* Cu₂K₂GeS₄ (No. 13): DFT-r2SCAN volume 22 Å³/atom
* dipotassium hexafluororhenate (K₂ReF₆) (No. 136): DFT-r2SCAN volume 19 Å³/atom; vs measured: K2ReF6 (P-3m1): volume = 15.34 Å³/atom (diffraction)
* TaFeTe₂ (No. 8): r2SCAN+rVV10 volume 24 Å³/atom
* TlNa₂Cl₅ (No. 63): r2SCAN+rVV10 volume 29 Å³/atom
* FeNiPd (I4mm): DFT-r2SCAN volume 13 Å³/atom
* ordered Cs₀.₅K₁.₅O (No. 224): r2SCAN+rVV10 volume 24 Å³/atom
* CoMnAs₂ (No. 58): DFT-r2SCAN volume 16 Å³/atom
* FeFr₃H₆ (No. 225): DFT-r2SCAN volume 19 Å³/atom
* Mo6AlSn (Pm-3): DFT-r2SCAN volume 16 Å³/atom
* Sr₂RaPo₃ (No. 164): r2SCAN+rVV10 volume 43 Å³/atom
* TaZrBa₂S₆ (No. 166): DFT-r2SCAN volume 25 Å³/atom
* Mn₄VNb₅ (No. 123): DFT-r2SCAN volume 15 Å³/atom